DFT results

ZrTaTi₂Si₄ (space group Pmmm) by PET-OMat-S (machine-learned potential) -> lowest optical phonon at the zone centre (negative if imaginary) -82.86 cm⁻¹
AuCuSi₄Sn₄ (space group C2) by PBE -> energy of formation 0.16 eV/atom
Ni₃Cu₃Sn₂ (space group Pmm2), +3.6% uniaxial strain parallel to [001] by r²SCAN -> density of states within about 0.2 eV of the Fermi level 0.549 states/eV per atom
SnZrSe₂Te₂, ultrathin sheet, in-plane ε_xx = ε_yy = -1.2% by PBE -> mean distance to the nearest neighbour 2.781 Å, height between the outermost atoms 3.789 Å, shortest distance from Te to its first shell of neighbours 2.908 Å, longest distance from Te to its first shell of neighbours 3.015 Å
Cs₂TaNbO₆ (space group Pmm2), (001) in-plane biaxial strain of -3.6% by WC -> volume 17.2 Å³/atom
Mg4MnO5 (space group R-3m), +0.8% uniaxial strain along [0001] by rigid-ion Morse (force field) -> volume 9.8 Å³/atom
PtAl₃ (space group P4/mmm) by r²SCAN -> density 7.509 g/cm³, mean distance to the nearest neighbour 2.709 Å, lattice constant a 2.819 Å, lattice constant c 7.683 Å, mean distance from the Pt site to its 12 nearest neighbours 2.721 Å
B2 CoAl (space group Pm-3m), +3% uniaxial strain along [111] by EAM (force field) -> energy relative to the unstrained cell 8.515 meV/atom, uniaxial stress, positive in tension 7.959 GPa
Na₃BN₂ (space group P2₁/c), (100) in-plane biaxial strain of -1.6% by revTPSS -> mean electron mass 0.44 m_e
Co₂InSb (space group Fm3̄m), at 4 GPa by PBEsol -> volume 14.6 Å³/atom
Ga3AlAs4 (space group R3m), +2% uniaxial strain along [1-100] by PET-MAD-S 1.6 (machine-learned potential) -> volume 23.1 Å³/atom
rock-salt indium nitride (space group Fm3̄m), (001) in-plane biaxial strain of +2.4% by PBEsol (remark: without LO-TO splitting) -> top optical phonon 357 cm-1; vs observed: InN (F-43m): highest zone-centre phonon 457 cm⁻¹ (film, Raman scattering)